CaScSb in P4/nmm
functional: r2SCAN
formation energy: -0.96 eV/atom

YS2 in P21/c
functional: r2SCANh
formation energy: -2.02 eV/atom

MnRh4Sn6 in I-42m
functional: r2SCAN
formation energy: -0.38 eV/atom

V2WMo in Fm-3m
functional: r2SCAN
formation energy: -0.10 eV/atom

SmFe2H6 in P6/mmm
functional: r2SCAN
formation energy: -0.32 eV/atom

HfNbInC in P-3m1
functional: r2SCAN
formation energy: -0.67 eV/atom

ZrTi3N in Pm-3m
functional: r2SCAN
formation energy: -0.75 eV/atom

TiMn2B4 in Immm
functional: r2SCAN
formation energy: -0.71 eV/atom

perovskite KVF3 in Pm-3m
functional: r2SCAN+U
formation energy: -3.07 eV/atom

HgInAsSe in P-4m2
functional: r2SCAN+rVV10
formation energy: -0.27 eV/atom

antiperovskite Sc3InN
functional: r2SCAN
formation energy: -1.27 eV/atom

LuIr3B2 in P6/mmm
functional: r2SCAN
formation energy: -0.73 eV/atom

Ag3ZrTe4 in P-43m
functional: r2SCAN+rVV10
formation energy: -0.36 eV/atom

fresnoite-type Rb2V3O8
functional: r2SCAN+U
formation energy: -2.46 eV/atom

Ag2MoTe4O12 in C2/c
functional: r2SCAN
formation energy: -1.16 eV/atom

CuVSb2S6 in P1
functional: r2SCAN+rVV10
formation energy: -0.43 eV/atom

Sr4Fe6O13 in Iba2
functional: r2SCAN+U
formation energy: -2.23 eV/atom

EuVO4 in I41/a
functional: r2SCAN
formation energy: -2.97 eV/atom

V6GeSi in Pm-3
functional: r2SCAN
formation energy: -0.45 eV/atom

Mg4MnB10 in P6/mmm
functional: r2SCAN
formation energy: -0.21 eV/atom

OsVTe3 in P2_1/m
functional: r2SCAN+rVV10
formation energy: -0.09 eV/atom

RbMgBO3 in P2_13
functional: r2SCAN
formation energy: -2.62 eV/atom

LiNiO2 in C2/m
functional: r2SCAN
formation energy: -1.55 eV/atom
expt.: LiNiO2 (R-3m): formation enthalpy -593.2 kJ/mol, or -1.537 eV/atom (powder, 298 K, high-temperature oxide melt drop solution calorimetry)

Ti6C3O2 in C2/m
functional: r2SCAN
formation energy: -1.68 eV/atom